First-principles data

Nb3CrMo4 (P4/mmm) | HSE06 (remark: without LO-TO splitting) | ω_max(Γ) 330 cm-1
ordered Mg0.5Zn0.5O (P-6m2, #187), +3% (10-10) biaxial strain, out-of-plane dimension fixed | DD-RSH-CAM | computed minimum direct energy gap 4.958 eV; vs experiment: Mg0.5Zn0.5O (alloy, P63mc): band gap 4.5 eV (film)
ordered YAl0.5In0.5I4 (P-1, #2) | evGW@r2SCAN | computed minimum direct energy gap 2.550 eV
Ga7As3Sb4 (R3m, #160) | PET-MAD-S 1.6+D3(BJ) (machine-learned potential) | second-order elastic constant C44 31.72 GPa | isotropic Poisson ratio (VRH) 0.247 | theoretical Vickers hardness (Hv, empirical model) 5.299 GPa | speed of sound (longitudinal, polycrystalline) 4.352 km/s | aggregate shear-wave velocity VS 2.524 km/s | θD^el 282.1 K
InCuPtSc (F-43m, #216) | r2SCAN | average volume per atom 16.9 Å³ per atom
Sn2ZrS5Se (P3m1, #156) | HSE06+D3(BJ) | formation energy -0.98 eV per atom
Ir3CoNb2 (C2/m, #12) | HSE12s (remark: doubtful: the cell and its end members may not have kept one structure) | energy of mixing ΔE_mix (reference states: NbCo2 and NbIr2, both in space group Fd-3m) -406.2 meV per atom
Hf2MnAu (P4/mmm), on the lattice of Hf2MoAu | PBEsol | lowest zone-center optical phonon frequency (negative if imaginary) 75.04 cm-1
NbPt (Pmma), -0.8% uniaxial strain along [001] | HSE06 (remark: without LO-TO splitting) | ω_max(Γ) 214 cm-1
ordered CdSnP1.5Sb0.5 (C2, #5), under biaxial strain of +1.5% in the (010) plane | HISS | average volume per atom 27.4 Å³ per atom
ordered Mg0.25Zn0.75ZrRh (I4mm, #107), -2.4% strain along [001], no Poisson relaxation | r2SCAN+rVV10 | D(E) averaged from about 0.4 eV below to about 0.4 eV above EF 0.558 states/eV per atom | ΔE vs. the undeformed cell 6.509 meV per atom | uniaxial stress (tension positive) -5.487 GPa
YLaSiSe (R3m, #160), lattice parameters set to LaYGeSe values | r2SCAN | average nearest-neighbor distance 2.967 Å | average nearest-neighbor distance at the 6-coordinate Si site 2.967 Å
Te2Se (R3m, #160), 0.5 GPa | r2SCAN+D3(BJ) | relative change in volume ΔV/V0 -1.792 %
HgGa2S2Se2 (C2) | DD-RSH-CAM | computed band gap Eg 2.51 eV
PbSe2 (Pa-3, #205), under biaxial strain of -1.2% in the (111) plane | HSE06 | computed band gap Eg 0.98 eV
CdScLaLi (F-43m, #216) | HSE06 | computed band gap Eg 0.00 eV
Cd3ZnTe3S (Pmm2) | Stillinger-Weber (force field) (remark: without LO-TO splitting) | ω_max(Γ) 390 cm-1
Au2MgCaBa (I-4m2, #119) | r2SCAN | ab-plane electron-phonon resistivity at room temperature 35.22 μΩ cm | ρph(300 K) along c 40.23 μΩ cm | e-ph coupling constant 0.459 | electronic mean free path at room temperature 5.598 nm
Al2GaSb3 (I-4m2, #119), 0.5 GPa | r2SCAN | average volume per atom 29.1 Å³ per atom
spinel MgV2O4 (Fd-3m), +2% biaxial strain in the (001) plane | optB88-vdW (remark: not the ground state) | D(E) averaged from about 0.4 eV below to about 0.4 eV above EF 0.594 states/eV per atom | spin polarization near the Fermi level 81.67 % | largest atomic spin magnetic moment 1.770 μ_B; vs experiment: MgV2O4 (Fd-3m): ordered moment 0.47 μB (for V, the component along c, at a low temperature, by neutron diffraction, on a single crystal)
CoLaC2 (Amm2, #38) | HSE06 (remark: doubtful: it includes the strain energy of another functional's geometry) | formation energy -0.21 eV per atom
KCsS (P4/nmm, #129) | HSE06 | computed band gap Eg 3.27 eV
Cu3Mg5 (Cmmm, #65) | PBEsol | D(E) averaged from about 0.2 eV below to about 0.2 eV above EF 0.297 states/eV per atom
RbScO2 (I-42d) | HSE06 | computed band gap Eg 4.99 eV
HfTa3P4 (Pm-3m) | PBEsol | lowest zone-center optical phonon frequency (negative if imaginary) -92.55 cm-1
MoWTaTi (Pmmm, #47) | PET-MAD-S 1.6 (machine-learned potential) | average volume per atom 16.5 Å³ per atom
MnIrCo4 (F-43m) | PBEsol | average volume per atom 11.7 Å³ per atom
Al2Ni4ZrY (P-6m2, #187) | r2SCAN | average volume per atom 15.4 Å³ per atom
AgSbS2 (Pnma, #62) | HSE06+D3(BJ) | formation energy -0.32 eV per atom; vs experiment: AgSbS2 (phase not stated): formation enthalpy -103 kJ/mol (298 K, EMF)
ordered In0.6Ga0.4P0.8As0.2 (Imm2, #44), under biaxial strain of -0.5% in the (001) plane | DD-r2SCANH | computed band gap Eg 1.46 eV
Ni2CoPt6Zn3 (C2/m, #12) | PBEsol | density 15.94 g/cm^3 | average nearest-neighbor distance 2.615 Å | cell parameter a 7.794 Å | b-axis length 7.065 Å | lattice parameter c 6.158 Å | conventional-cell β 108.6 degrees
BaLuTe2 (P4/mmm), on the lattice of BaLaTe2 | r2SCAN | average nearest-neighbor distance 3.371 Å | average nearest-neighbor distance at the 6-coordinate Lu site 3.372 Å